DFT results

| compound | symmetry | system | experimental value | theory | remark | result |
|---|---|---|---|---|---|---|
| Mo3 S8 Ti1 | P-6m2 | - | - | DFT (PBE) | - | DOS near E_F (about ±0.4 eV) 0.126 states/eV per atom |
| Cu1 O2 | Fd-3m | (001)-plane biaxial strain: -1% | - | DFT (PBEsol) | - | DOS near E_F (about ±0.4 eV) 1.088 states/eV per atom; maximum spin magnetic moment on a single atom 0.000 μ_B |
| Al1 C3 Nb4 | P6_3/mmc | (11-20)-plane biaxial strain: -0.75% | - | DFT (PBE) | - | DOS near E_F (about ±0.4 eV) 0.297 states/eV per atom; strain energy E_s 2.149 meV per atom; ⟨σ_∥⟩ (tension positive) -3.387 GPa |
| Cl1 Cu1 Fe1 P1 | Pmm2 | - | - | DFT-LDA | - | DOS near E_F (about ±0.4 eV) 0.458 states/eV per atom; maximum spin magnetic moment on a single atom 2.666 μ_B |
| orthorhombic Mo2C | - | (001)-plane biaxial strain: +3% | - | DFT (PBEsol) | - | DOS near E_F (about ±0.4 eV) 0.607 states/eV per atom; strain energy E_s 34.25 meV per atom; ⟨σ_∥⟩ (tension positive) 14.75 GPa |
| Nb2 O8 Ti1 W1 | Cm | +0.75% [001] uniaxial strain | - | DFT (PBEsol) | - | DOS near E_F (about ±0.4 eV) 0.324 states/eV per atom; strain energy E_s 0.202 meV per atom; longitudinal stress in uniaxial tension (+) or compression (−) 0.927 GPa |
| skutterudite FeSb3 | - | under uniaxial strain of -2.4% in the [111] direction, other dimensions fixed | - | DFT (PBE) | - | DOS near E_F (about ±0.4 eV) 0.731 states/eV per atom; electron spin polarization in an energy window around E_F -65.67 %; maximum spin magnetic moment on a single atom 0.973 μ_B; strain energy E_s 5.698 meV per atom; longitudinal stress in uniaxial tension (+) or compression (−) -3.157 GPa |
| Sb | R-3m | - | - | rev-vdW-DF2 | doubtful | DOS near E_F (about ±0.4 eV) 0.488 states/eV per atom; total energy with respect to the R-3m structure -8.42 meV per atom |
| Nb1 Re1 S2 Te2 | Pmn2_1 | (001)-plane biaxial strain: -1.2% | - | r2SCAN+rVV10 | - | DOS near E_F (about ±0.4 eV) 0.301 states/eV per atom |
| B4 W1 Zr1 | P-6m2 | - | - | optB86b-vdW | - | DOS near E_F (about ±0.4 eV) 0.193 states/eV per atom |
| cementite-type Pd3P | - | under uniaxial strain of +1.6% in the [010] direction, other dimensions fixed | - | DFT (PBEsol) | - | DOS near E_F (about ±0.4 eV) 0.388 states/eV per atom; strain energy E_s 2.675 meV per atom; longitudinal stress in uniaxial tension (+) or compression (−) 3.754 GPa |
| Al1 Nb4 Te8 | F-43m | biaxially strained by +3% in the (111) plane, cell otherwise fixed | - | DFT (PBEsol) | - | DOS near E_F (about ±0.4 eV) 0.541 states/eV per atom; strain energy E_s 18.37 meV per atom; ⟨σ_∥⟩ (tension positive) 3.838 GPa |
| WMoSeTe3 | Pm | +2% biaxial strain in the (001) plane, other dimensions held | - | PBE+D3(BJ) | - | DOS near E_F (about ±0.4 eV) 0.350 states/eV per atom; strain energy E_s 10.72 meV per atom; ⟨σ_∥⟩ (tension positive) 3.611 GPa |
| ordered Hf0.25Zr0.75Si2 | Amm2 | - | - | r2SCAN meta-GGA | - | DOS near E_F (about ±0.4 eV) 0.223 states/eV per atom |
| Mo3 Re1 S8 | P-6m2 | at 1.5 GPa | - | SCAN | - | DOS near E_F (about ±0.4 eV) 0.232 states/eV per atom |
| Al6 Co2 Rh1 Ru3 | Cmmm | - | - | DFT (PBEsol) | - | DOS near E_F (about ±0.4 eV) 0.634 states/eV per atom |
| Nb3 O8 Ti1 | P2/m | -0.75% [001] uniaxial strain | - | DFT-LDA | - | DOS near E_F (about ±0.4 eV) 0.466 states/eV per atom |
| Mo1 S4 Ti1 | P-3m1 | - | - | SCAN | - | DOS near E_F (about ±0.4 eV) 0.152 states/eV per atom |
| Ni5 Te8 | C2/m | lattice parameters set to Ni5Se8 values | - | DFT (PBE) | - | DOS near E_F (about ±0.4 eV) 0.531 states/eV per atom |
| Li1 Na5 Se6 | P-62m | at 3 GPa | - | DFT (PBEsol) | doubtful: the k-mesh, or the interpolation on it, may be too coarse | DOS near E_F (about ±0.4 eV) 0.306 states/eV per atom |
| ordered W0.5Mo0.5N | Imm2 | - | - | SCAN | - | DOS near E_F (about ±0.4 eV) 0.514 states/eV per atom |
| Cu2 Ni6 Pd1 Sn3 | P-3m1 | at 4.5 GPa | - | r2SCAN meta-GGA | - | DOS near E_F (about ±0.4 eV) 0.524 states/eV per atom |
| beta-Fe2PO5 | I4_1/amd | +1.6% [001] uniaxial strain | unstrained Fe2PO5 (Pnma): ordered moment 4.22 μB (for Fe, the larger of two iron sites, at 12.1 K) | DFT (PBEsol) | - | DOS near E_F (about ±0.4 eV) 0.504 states/eV per atom; maximum spin magnetic moment on a single atom 3.546 μ_B; strain energy E_s 1.102 meV per atom; longitudinal stress in uniaxial tension (+) or compression (−) 2.190 GPa |
| Ni1 Pd3 Si8 | Cmmm | - | - | RPBE | - | DOS near E_F (about ±0.4 eV) 0.312 states/eV per atom |
| RuCu4Al10 | R-3m | +2.4% biaxial strain in the (0001) plane, other dimensions held | - | DFT (PBE) | - | DOS near E_F (about ±0.4 eV) 0.350 states/eV per atom |
| Al1 Co1 Ni1 | P3m1 | - | - | DFT (PBEsol) | - | DOS near E_F (about ±0.4 eV) 1.025 states/eV per atom; maximum spin magnetic moment on a single atom 0.978 μ_B |
| Ta3NbS7Se | P3m1 | +3% biaxial strain in the (0001) plane | - | PBE+D3(BJ) | doubtful | DOS near E_F (about ±0.4 eV) 0.681 states/eV per atom |
| Hf1 Re2 | P6_3/mmc | - | - | rev-vdW-DF2 | - | DOS near E_F (about ±0.4 eV) 0.867 states/eV per atom |
| Ru3WO8 | R-3 | +2.4% biaxial strain in the (0001) plane, other dimensions held | - | DFT (PBEsol) | - | DOS near E_F (about ±0.4 eV) 0.677 states/eV per atom; ⟨σ_∥⟩ (tension positive) 15.06 GPa |
| Cl1 Mn2 N1 | Pm | - | - | r2SCAN+rVV10 | - | DOS near E_F (about ±0.4 eV) 0.241 states/eV per atom; maximum spin magnetic moment on a single atom 3.744 μ_B |
| S4 Se4 Ta1 W3 | P3m1 | shear strain of +1.2% between the [1-100] and [11-20] directions | - | GFN1-xTB (tight binding) | - | DOS near E_F (about ±0.4 eV) 0.290 states/eV per atom; strain energy E_s 0.583 meV per atom; tangential stress 0.884 GPa |
| O9 Pb3 Ru2 Sn1 | P4/mmm | (110)-plane biaxial strain: +1.5% | - | DFT (PBEsol) | doubtful: the average over energy may be far from the value at the Fermi level itself, and can even change the other way | DOS near E_F (about ±0.4 eV) 0.389 states/eV per atom; electron spin polarization in an energy window around E_F -16.33 % |